PBE+D3(BJ) run on AlNbAs2I2 (P2/m) finished: mean atomic volume = 25.1 Å3/atom
rigid-ion Morse (force field) run on monoclinic zirconium oxide (No. 14), at a pressure of 12 GPa finished: mean atomic volume = 11.1 Å3/atom; vs measured: ZrO2 (P21/c) at ambient pressure: volume = 11.72 Å³/atom (diffraction)
PBE run on TaVNb2O10 (P1), -4.5% biaxial strain in the (010) plane finished: mean atomic volume = 13.2 Å3/atom
r²SCAN run on strontium subnitride (No. 166), +0.5% strain applied along the [0001] axis finished: mean atomic volume = 30.0 Å3/atom
PBE run on anatase TiO2 (I41/amd), -3% biaxial strain in the (100) plane finished: mean atomic volume = 11.3 Å3/atom; vs measured: unstrained TiO2 (I41/amd): volume = 11.36 Å³/atom (diffraction)
r²SCAN run on Al3RhN (Pm-3m) finished: mean atomic volume = 12.0 Å3/atom
PBE+U run on palladium nickel fluoride PdNi3F8 (No. 148) finished: mean atomic volume = 11.1 Å3/atom
CHGNet 0.3.0+D3(BJ) (machine-learned potential) run on cubic aluminum nitride (No. 216), -1% strain applied along the [001] axis finished: mean atomic volume = 10.4 Å3/atom; vs measured: unstrained AlN (P63mc): volume = 10.43 Å³/atom (diffraction)
LDA run on TaNb2WRu2 (P4mm), +1.5% biaxial strain in the (110) plane finished: mean atomic volume = 15.7 Å3/atom
SevenNet-0 (machine-learned potential) run on YReRu2Si2 (Cmmm), +2% uniaxial strain along [100] finished: mean atomic volume = 16.6 Å3/atom
PET-MAD-S 1.6 (machine-learned potential) run on PbZnSeTe (No. 160) finished: mean atomic volume = 29.1 Å3/atom
PBEsol run on hafnium niobium aluminum carbide HfNbAlC (No. 164) finished: mean atomic volume = 15.3 Å3/atom